Calculated properties

Crystal	Space group	Case	measured	Method	Remark	Result
rhombohedral AlRbC2O6	R-3	neutral rubidium monovacancy (VRb), 40 atoms per supercell, pure elements as reference	-	DFT-PBEsol	-	E_form 5.1 eV
orthorhombic ordered Cd0.5Zn0.5Se	Pmn2_1	-	Cd0.5Zn0.5Se (alloy, F-43m): band gap = 2.1 eV (experimental value quoted from Adachi's 2009 compilation)	DFT-HSE06	-	theoretical band gap 1.8 eV
hexagonal AlB2 (aluminium diboride)	P6/mmm	palladium-for-aluminum substitution (PdAl), 1 of 24 replaced	-	PBEsol+DMFT	-	largest screened d-shell local moment in the paramagnetic phase 0.025 Bohr magnetons; maximum instantaneous local moment of a d shell 0.855 Bohr magnetons
monoclinic KMnF4 (potassium tetrafluoromanganate(III))	P2_1/c	(010) slab, thickness t = 11.5 Å	-	BEEF-vdW	-	conduction band minimum below the vacuum level 4.4 eV
(11-20)-oriented trigonal Cu2Ag3Co surface	P3m1	thickness t = 8.2 Å	-	EAM (force field)	-	γ_surf 1.2 J m⁻²
NiCu3	-	(001) film, about 13 Å thick ({10-10} on the underlying hexagonal axes), with Fe for the outermost Cu	-	DFT-PBEsol	-	average nearest-neighbor distance 2.447 angstrom; thickness excluding van der Waals radii 11.28 angstrom; nearest-neighbor distance between a substituted site and the rest of the film 2.401 angstrom
MgLa2CoC	P4/mmm	neutral C interstitial, 30-atom cell, from the pure elements	-	DFT-r2SCAN	-	E_form -0.3 eV
TiMo3	Fm-3m	-	-	DFT (LDA)	-	density of states within about 0.2 eV of the Fermi energy 0.798 states/eV per atom; mean Fermi velocity ⟨v_F⟩ 5.645 10⁵ m/s
tetragonal VNbGa4P2O16	I-4	-	-	DFT-PBEsol	doubtful	hole effective mass (harmonic mean over directions) 8.048 m0
Mg3HgSe4	P-43m	Tl substituting for Hg, 1 in 4	-	TASK	-	total magnetic moment per cell 0.988 Bohr magnetons; max. atomic spin moment m_s 0.210 Bohr magnetons
tetragonal ordered In0.2Ga0.8P0.6As0.4	I-4m2	neutral phosphorus monovacancy (VP) (site 2 of 2), 30 atoms per supercell, pure elements as reference	-	DFT-PBEsol	-	E_form 3.4 eV
La2SbSe	-	(11-20)-oriented slab, around 9 Å thick, {110} surface in the parent cubic setting, substitutional Ce on the outermost La sites	-	DFT-PBEsol	-	electron work function 3.2 eV